Calculated properties

Y3Si5 on InAlP2(110)
functional: r2SCAN with HSE06 band edges
remark: this method failed a lab check: a barrier's change between two contacts on one III–V crystal; this method failed a lab check: a barrier's change between two nitrides or other such compounds on Si or Ge
electron Schottky barrier: 0.861 eV
hole Schottky barrier: 1.37 eV

NiSi₂/ZnSe (001) interface
functional: r2SCAN with HSE06 band edges
remark: this method failed a lab check: a barrier's change between two contacts on one III–V crystal; this method failed a lab check: a barrier's change between two nitrides or other such compounds on Si or Ge
electron Schottky barrier: 0.861 eV
hole Schottky barrier: 1.43 eV

HfO₂ (011) [Pbca] grown on Zn₂PN₃ (100), lattice match 2
functional: r2SCAN+rVV10 with HSE06 band edges
VBO (HfO₂ − Zn₂PN₃): -1.36 eV
CBO (HfO₂ − Zn₂PN₃): 0.436 eV

WS₂ (0001) grown on MgTiO₃ (011̄2), lattice match 2
functional: r2SCAN+rVV10
interfacial work of separation: 0.425 J/m^2
closest atomic contact across the interface: 2.89 angstrom
interface dipole potential step ΔV: -0.0449 eV

Nb (100)/Si₂N₂O (010) Schottky contact, lattice match 4
functional: r2SCAN+rVV10 with HSE06 band edges
remark: this method failed a lab check: a barrier's change between two metals on one substrate
electron Schottky barrier: 3.75 eV
hole Schottky barrier: 2.90 eV

Ag (110)/InGaO₃ (112̄0) Schottky contact, lattice match 2
functional: r2SCAN+rVV10 with HSE06 band edges
remark: this method failed a lab check: a barrier's change between two metals on one substrate
electron Schottky barrier: 0.458 eV
hole Schottky barrier: 2.84 eV

Mo₀.₅W₀.₅S₂/WSe₂ bilayer
functional: r2SCAN+rVV10 with HSE06 band edges
remark: this method failed a lab check: barrier for holes
VBO (WSe₂ − Mo₀.₅W₀.₅S₂): 0.811 eV

BYNO (Ba₂YNbO₆) in Fm3̄m
functional: HSE06
calculated smallest direct gap: 4.50 eV
calculated band gap with SOC: 4.48 eV
experiment: band gap 3.8 eV (powder, diffuse reflectance)

Rb₂O (110) grown on SrTiO₃ (100), lattice match 3
functional: r2SCAN+rVV10
interfacial work of separation: 2.11 J/m^2
closest atomic contact across the interface: 1.80 angstrom
interface dipole potential step ΔV: -3.48 eV

Sr₂Ru₃O₁₀ (100) grown on Hf₂Ge (101)
functional: r2SCAN+rVV10
interfacial work of separation: 3.89 J/m^2
closest atomic contact across the interface: 1.91 angstrom
ΔΦ (Sr₂Ru₃O₁₀ relative to Hf₂Ge): 0.600 eV

ScAs/CdSe (101̄0) interface
functional: r²SCAN
interfacial energy per unit area (γ_int): -0.0839 J/m^2

Na (100) grown on Y₂BiO₂ (001)
functional: r2SCAN+rVV10
interfacial work of separation: 1.40 J/m^2
closest atomic contact across the interface: 3.06 angstrom
ΔΦ (Na relative to Y₂BiO₂): -2.29 eV